{"formula": "tetragonal thorium oxytelluride", "sg": "P4/nmm, no. 129", "xc": "RPBE", "remark": "it relaxed far from the starting structure", "V/N [A^3/atom]": 31, "measured": "volume = 21.47 Å³/atom (diffraction)"}
{"formula": "A-type cerium sesquioxide", "xc": "vdW-DF3-opt2", "V/N [A^3/atom]": 15, "measured": "Ce2O3 (P321): volume = 15.80 Å³/atom (diffraction)"}
{"formula": "cubic Ni₂TaAl", "sg": "Fm3̄m, no. 225", "xc": "optB86b-vdW", "V/N [A^3/atom]": 13}
{"formula": "half-Heusler TiNiSb", "xc": "MS2", "V/N [A^3/atom]": 17, "measured": "volume = 16.92 Å³/atom (diffraction)"}
{"formula": "orthorhombic lithium tetrahydroborate", "sg": "Pnma, no. 62", "xc": "optB86b-vdW", "V/N [A^3/atom]": 8}
{"formula": "cyclohexasulfur (sulphur)", "xc": "r2SCAN+rVV10", "V/N [A^3/atom]": 23, "measured": "volume = 23.56 Å³/atom (183 K, diffraction)"}
{"formula": "rocksalt rubidium hydride", "xc": "B3LYP", "V/N [A^3/atom]": 28, "measured": "volume = 27.50 Å³/atom (diffraction)"}
{"formula": "orthorhombic PbVO₃Cl", "sg": "Pnma, no. 62", "xc": "r2SCAN+rVV10", "V/N [A^3/atom]": 16}
{"formula": "weissbergite (thallium antimony sulfide)", "xc": "AM05", "V/N [A^3/atom]": 27, "measured": "volume = 26.66 Å³/atom (diffraction)"}
{"formula": "hexagonal caesium arsenide", "sg": "P6₃cm, no. 185", "xc": "r2SCAN+rVV10", "V/N [A^3/atom]": 45, "measured": "volume = 46.77 Å³/atom (293 K, diffraction)"}
{"formula": "YSAG (yttrium scandium aluminum garnet)", "xc": "B3LYP", "V/N [A^3/atom]": 12, "measured": "volume = 11.55 Å³/atom (diffraction)"}
{"formula": "aragonite (calcium carbonate)", "xc": "r2SCAN+D3", "V/N [A^3/atom]": 11, "measured": "volume = 11.35 Å³/atom (diffraction)"}
{"formula": "orthorhombic CaZrO3", "sg": "Pnma", "xc": "r2SCAN+rVV10", "V/N [A^3/atom]": 13, "measured": "volume = 12.87 Å³/atom (diffraction)"}
{"formula": "spinel tin(IV) nitride", "xc": "SCAN", "V/N [A^3/atom]": 13}
{"formula": "Pb3BiV3O12", "sg": "Cc", "xc": "B3LYP", "V/N [A^3/atom]": 18}
{"formula": "tetragonal LaCoGe₃", "sg": "I4mm, no. 107", "xc": "BLYP", "V/N [A^3/atom]": 20, "measured": "volume = 18.67 Å³/atom (diffraction)"}